DFT results

At the r2SCAN+U level, Ni$_2$FeF$_7$ (C222$_1$, orthorhombic) shows a calculated E$_g$ of 3.17 eV.
According to HSE06, NaBaTaReO6 (P4/nmm) has a calculated minimum vertical gap between the valence and conduction bands of 1.05 eV, a mass per unit volume of 8.14 g cm⁻³ and an energy above the lowest-energy combination of other phases of 28 meV atom⁻¹.
At the r2SCAN+rVV10 level, caesium antimony bromide (P$\bar{3}$m1, trigonal) shows an enthalpy of formation of -1.35 eV/atom.
According to r2SCAN+DMFT at 600 K, paramagnetic, Sr$_8$Co$_3$MnGa$_4$As$_4$O$_{12}$ (P$\bar{4}$2m, tetragonal) (double counting: following, bands: r2scan, kelvin: 600) has an E$_g$ (DMFT, paramagnetic) of 0.0 eV, a largest persistent on-site moment along one axis in the paramagnetic DMFT solution of 0.55 Bohr magnetons and a maximum root-mean-square z component of the instantaneous local moment in DMFT of 2.22 Bohr magnetons.
At the r2SCAN+rVV10 level, YBi2SbTe6 (C2/m) shows a mass per unit volume of 6.66 g cm⁻³, an energy above the lowest-energy combination of other phases of 23 meV atom⁻¹ and an energy of cohesion of 3.29 eV/atom.
According to r2SCAN+rVV10, the (110) Mn$_2$NbSi surface (Fm$\bar{3}$m, cubic) has a surface energy per unit area of 2.20 J/m2.
According to r2SCAN+DMFT at 600 K with a fixed double counting, Li2Co2Rh2Ga5 (Cmcm) (double counting: fixed, bands: r2scan, kelvin: 600) has a DMFT magnetic-ion character of the band-edge states (lesser of the two edge values, 0 if there is no gap or a broad band defines it) of 0.00 %.
At the r2SCAN+rVV10 level, Mn$_5$CP$_2$ (Pbam, orthorhombic) shows a mass per unit volume of 6.47 g cm⁻³, an energy above the lowest-energy combination of other phases of 75 meV atom⁻¹, an energy of cohesion of 4.40 eV/atom and a density of states at the Fermi level of 0.45 per eV per atom.
According to r2SCAN+U, O3-lithium chromite has a V/N of 8.7 Å³/atom. When it is measured, the volume is 8.76 Å³/atom (diffraction).
According to r2SCAN, Cr$_2$InSi (P$\bar{1}$, triclinic) has a mass per unit volume of 6.33 g cm⁻³, an energy above the lowest-energy combination of other phases of 53 meV atom⁻¹, an energy of cohesion of 3.60 eV/atom and a density of states at the Fermi level of 0.48 per eV per atom.
At the r2SCAN level, MgNiCr$_4$S$_8$ (I$\bar{4}$m2, tetragonal) shows a mass per unit volume of 3.62 g cm⁻³, an energy above the lowest-energy combination of other phases of 19 meV atom⁻¹ and an energy of cohesion of 4.19 eV/atom.
According to HSE06, LaFeGeO$_5$ (C2/c, monoclinic) has a calculated E$_g$ of 3.47 eV.
According to PBEsol, Li$_3$Sc$_5$W$_{12}$Si$_{16}$ (P1, triclinic) has an enthalpy of formation of -0.49 eV/atom.
At the r2SCAN level, GdAlO$_2$ (P2$_1$/c, monoclinic) shows an enthalpy of formation of -3.01 eV/atom.
At the r2SCAN+rVV10 level, Cu2SeO6 (P-1) shows a mass per unit volume of 4.48 g cm⁻³, an energy above the lowest-energy combination of other phases of 40 meV atom⁻¹ and an energy of cohesion of 3.76 eV/atom.
According to r2SCAN+rVV10, the (101) Ru$_2$OBr$_2$Cl$_4$ surface (Cm, monoclinic) has a surface energy per unit area of 0.18 J/m2.
According to r2SCAN, V$_8$Rh (I4/mmm, tetragonal) (remark: the magnetic order is undecided) has a maximum magnetic moment on an individual atom of 0.09 Bohr magnetons, a net magnetization of 0.04 T, an abs(P(E$_F$)) of 9 % and an energy gain of the FM state over the most stable alternative spin configuration of 0.0 meV per magnetic atom.
According to r2SCAN, L12 ZrRh$_3$ (Pm$\bar{3}$m, cubic) has a V/N of 15.2 Å³/atom. In the lab, it shows a volume of 15.14 Å³/atom (diffraction).
At the r2SCAN level, the (1$\bar{1}$1) HgSiS$_2$F$_6$ surface (P$\bar{1}$, triclinic) (remark: perhaps lowered by a distortion) shows a surface energy per unit area of 0.09 J/m2.
At the r2SCAN level, Ta$_2$Ge (I4/mmm, tetragonal) shows a net magnetization of 0.00 μB/atom.
At the r2SCAN+rVV10 level, Mg$_4$In$_{14}$Sb$_{17}$ (I$\bar{4}$m2, tetragonal) shows an enthalpy of formation of -0.23 eV/atom.
At the r2SCAN+rVV10 level, CTeO5 (C2/m) shows a V/N of 12.5 Å³/atom.
At the r2SCAN level, Na$_2$OsF$_7$ (P6$_3$mc, hexagonal) shows a net magnetization of 0.00 μB/atom.
According to r2SCAN+rVV10, the (031) NaLaAu$_2$As$_2$ surface (Pnnm, orthorhombic) has an E$_{vac}$ − E$_{VBM}$ of 4.09 eV.